Computed values

Crystal  Symmetry  Case  Functional  Remark  Result  lab value
villiaumite (sodium fluoride)  -  under 3 GPa pressure  DFT (PBE)  -  me* 0.56 mₑ  -
antifluorite lithium oxide  -  under 10 GPa pressure  DFT (PBEsol)  without LO-TO splitting  highest Γ-point phonon frequency 598 cm-1  Li2O (antifluorite, Fm-3m) at ambient pressure: highest zone-centre phonon = 520 cm⁻¹ (powder, Raman spectroscopy)
2H-MoSSe  -  biaxial ε∥ = -1%, (0001) plane  PET-MAD-S 1.6+D3(BJ) (machine-learned potential)  -  strain energy Es 2.846 meV/atom; half-trace of the in-plane stress tensor (compression negative) -2.478 GPa  -
AlIn2P3  P-3m1, trigonal  -  DFT (PBEsol)  -  N(E) within ~0.2 eV of EF 0.457 states/eV per atom  -
TaNbC2  P4/mmm  1 + 1 superlattice  DFT (r2SCAN)  -  N(E) within ~0.4 eV of EF 0.325 states/eV per atom; intraband plasma frequency ωp (isotropic average) 7.886 eV; unscreened plasma energy in the basal plane 7.848 eV; c-axis Drude plasma frequency 7.962 eV; product of resistivity and electron mean free path, averaged over directions 7.244 10⁻¹⁶ Ω m²; product of resistivity and electron mean free path in the ab plane 7.283 10⁻¹⁶ Ω m²  -
PtRhRu2  P4mm, tetragonal  -  DFT (r2SCAN)  -  compression modulus 303 GPa  -
CsCl-type CuPd  -  under biaxial strain of +2.4% in the (001) plane, other dimensions fixed  DFT (PBE)  -  Fermi-surface average of vF 3.668 10⁵ m/s; intraband plasma frequency ωp (isotropic average) 5.456 eV; unscreened plasma energy in the basal plane 5.416 eV; c-axis Drude plasma frequency 5.536 eV; product of resistivity and electron mean free path, averaged over directions 10.50 10⁻¹⁶ Ω m²; product of resistivity and electron mean free path in the ab plane 10.57 10⁻¹⁶ Ω m²  -
Pt  Fm-3m  at 3 GPa  PET-OMat-S (machine-learned potential)  -  cell volume per atom 15.5 Å³ per atom  Pt (Fm-3m) at ambient pressure: volume = 15.08 Å³/atom (diffraction)